| Formula | Space group | System | Method | Result | lab value |
|---|---|---|---|---|---|
| CsNdZnTe3 | Cmcm | - | r²SCAN | mass per unit volume 5.21 g cm⁻³; decomposition energy (negative if stable) -9 meV atom⁻¹ | density 5.45 g/cm³ (orthorhombic, 153 K, calculated from X-ray cell) |
| Y2In | Pnma | (011) surface plane | r²SCAN | work function φ 3.23 eV | - |
| cubic antiperovskite Ca3BiN | - | NM calculation | r²SCAN+rVV10 | volume per atom 23.1 Å³/atom | Ca3BiN (Pm-3m): volume 23.36 Å³/atom (diffraction) |
| PtC8S4F12 | P21/c | (100) surface plane | r²SCAN+D4 | specific surface energy 0.11 J/m^2 | - |